1. La2Th (space group R-3m, #166), without spin polarization: r²SCAN+rVV10 shear modulus 12.8 GPa, Young's modulus 34.2 GPa
2. Al3GePd4 (space group Im-3m, #229): r2SCAN energy of formation -0.68 eV/atom
3. Au2Cr3Ir2 (space group P4/mmm, #123): r2SCAN net moment 0.00 μB/atom
4. Au3Mo7PdTa (space group C2/m, #12): r2SCAN energy of formation 0.02 eV/atom
5. Al5Cu12In6S24Tl (space group C2, #5): r²SCANh volume 20.1 Å³/atom
6. CdCu2Se8Si3 (space group C2, #5): r2SCAN volume 23.9 Å³/atom
7. Li7BiSe2 (space group P63/mmc): r2SCAN energy of formation -1.07 eV/atom
8. Sr16CuHf7O32 (space group P2/m): PBE0 (remark: the magnetic order is undecided) net moment 0.02 μB/atom
9. Ni3Pt (001) surface (space group P2/m, #10), slab: large: learned potential, on a structure that it relaxed and DFT didn't adsorption energy of O by a learned potential, on a structure that it relaxed and DFT didn't 1.19 eV
10. gadolinium aluminum garnet (GAG): an estimate of Ce³⁺'s light (PBEsol ΔSCF and a learned potential's force constants) estimated Stokes shift of Ce³⁺ 0.23 eV, estimated width of each of Ce³⁺'s two emission bands at 300 K 208 meV
11. Au3Lu3Sb4 (space group R3m, #160): r2SCAN energy of formation -0.76 eV/atom
12. Cs4Cu2Ga2Li4S3Se5 (space group C2, #5): r2SCAN density 4.35 g/cm³, energy above competing phases 29 meV/atom
13. Ca25NiS24 (space group Immm): r2SCAN energy of formation -2.34 eV/atom
14. CsFPb26Se26 (space group Fm-3m, #225): r2SCAN density 7.90 g/cm³, energy above competing phases 22 meV/atom, cohesive energy 3.34 eV/atom
15. Li2BeSi2Te2Se4 (space group Fdd2): the study of doping limits (r²SCAN, against HSE06's band edges) p-type doping limit above the valence-band top 0.77 eV, n-type doping limit below the conduction-band bottom 1.18 eV, lower doping limit 0.77 eV
16. LiNbO3-type gallium iron oxide: r²SCAN+U+rVV10 volume 9.8 Å³/atom